tetragonal ZrOS (-3.6% biaxial strain in the (110) plane) was studied in DFT-LDA, where its electron effective mass equals 0.39 m_e.

TaMoS4 (space group Pm, #6) (-1.2% biaxial strain in the (001) plane) was studied in DFT-LDA, where its density of states within about 0.2 eV of the Fermi level equals 0.466 states/eV per atom.

Within SevenNet-l3i5 (machine-learned potential), Ti6CP5 (space group P2/m) is found to have a shear modulus (Hill average) of 54.04 GPa and a Young's modulus (Hill average) of 144.0 GPa.

GaB5N4P2 (space group Cm, #8) was studied in PET-OMAD-S+D3(BJ) (machine-learned potential), where its volume equals 12.2 Å³/atom.

Pb3SnO (space group Pm-3m, #221) was studied in r²SCAN, where its formation energy equals -0.31 eV/atom.

Sc4GaN5 (space group R-3m) (on the lattice of Sc4InN5) was studied in GGA-PBE, where its calculated band gap equals 0.44 eV.

Pb3TiZr2O9 (space group Cmmm, #65) (at 12 GPa) was studied in r²SCAN+rVV10, where its volume equals 12.8 Å³/atom.

Within GGA-PBEsol, Cd2NbC2 (space group Imm2) is found to have a density of states within about 0.2 eV of the Fermi level of 0.489 states/eV per atom.

Pb2SnTiO6 (space group P4/mmm, #123) was studied in GGA-PBEsol, where its formation energy equals -1.90 eV/atom.

IrFe7O12 (space group C2/m, #12) was studied in PBE+U, where its lattice constant a equals 10.17 Å, its lattice constant b equals 8.242 Å, its lattice constant c equals 7.197 Å and its β of the conventional cell equals 134.6 °.

A sheet of WS2 (-2% biaxial strain in its plane) was studied in GGA-PBE, where its lowest optical phonon at the zone centre (negative if imaginary) equals 287.3 cm⁻¹.

Within HSE06@PBE, SnSiO4 (space group P-421m) (+0.75% biaxial strain in the (001) plane) is found to have a calculated smallest direct gap of 3.530 eV.

Within GGA-PBEsol, Ag (space group Im-3m, #229) (remark: doubtful) is found to have an energy relative to the fcc structure of 31.07 meV/atom.

half-Heusler TiCoAs (at 10 GPa) was studied in GGA-PBEsol, where its volume equals 13.5 Å³/atom.

Within rev-vdW-DF2, SrGeS3 (space group R3m) is found to have a volume of 22.2 Å³/atom.

Within DFT-LDA, a 2D form of SnBiSbS4 (remark: doubtful) is found to have an ionization potential of 6.12 eV.

Co4SiGe3 (space group R3, #146) was studied in PET-OMat-S (machine-learned potential), where its bulk modulus equals 163 GPa.

MnFe2Ni9 (space group P-3m1, #164) was studied in revPBE, where its density of states within about 0.4 eV of the Fermi level equals 0.778 states/eV per atom, its spin polarisation near the Fermi level equals -36.96 % and its largest spin moment on one atom equals 3.184 μB.

HfC (space group Fm-3m, #225) (on the lattice of NbC) was studied in rSCAN, where its density of states within about 0.2 eV of the Fermi level equals 0.121 states/eV per atom.

ZrTi (space group Pm-3m, #221) was studied in GGA-PBE (remark: without LO-TO splitting), where its highest zone-center phonon equals 194 cm-1.

Ca2TiMnO6 (space group P4/mmm, #123) was studied in HSE03 (remark: not the ground state), where its largest spin moment on one atom equals 2.458 μB.

Na2Ge2Se5 (space group Cmcm) was studied in HSE, where its calculated smallest direct gap equals 2.696 eV.

MgCd2Zn3O6 (space group Cm, #8) was studied in HSE06@PBE, where its calculated band gap equals 2.11 eV.

Within PBE+D3(BJ)+SOC, InAlGa2As2P2 (space group Pm, #6) (remark: doubtful: it includes the strain energy of another functional's geometry) is found to have a formation energy of -0.31 eV/atom.

Within rigid-ion Morse (force field), SrTiO3 (space group P4/mbm, #127) is found to have a volume of 12.1 Å³/atom. Experiment gives SrTiO3 (Pm-3m) a volume of 11.91 Å³/atom (diffraction).

Within GGA-PBEsol, WMo (space group Amm2, #38) (-1.5% uniaxial strain along [010]) is found to have a longest distance from W to its first shell of neighbours of 2.721 Å and a mean transverse strain of 0.416 %.

wurtzite MgO (space group P63mc) was studied in GW (G0W0@PBE), where its calculated smallest direct gap equals 5.845 eV. As measured, MgO (rock salt, Fm-3m) has a band gap of 7.83 eV.

γ-Si3N4 (space group Fd-3m) (at 16 GPa) was studied in revPBE, where its hole mass (harmonic mean over directions) equals 0.737 m_e.

A 2D form of NiSnO2Cl2 (+1.5% uniaxial strain along a shortest lattice vector, other dimensions held) was studied in GGA-PBE (remark: doubtful), where its work function equals 4.87 eV.

Within GGA-PBE, Mn2FeCo9 (space group P4/mmm) is found to have a magnetic moment of 1.80 μB/atom.

Al3B3As4P2 (space group Amm2, #38) was studied in HSE06@PBE, where its calculated smallest direct gap equals 1.070 eV.

Fe2TiO4 (space group Fd-3m) was studied in GGA-PBE, where its lattice constant a equals 8.524 Å, its density equals 4.795 g/cm³ and its mean distance to the nearest neighbour equals 1.932 Å. As measured, it has a = 8.52 Å (H1_1 (spinel type), diffraction) and a density of 4.78 g/cm³ (ulvöspinel, specific gravity of mineral).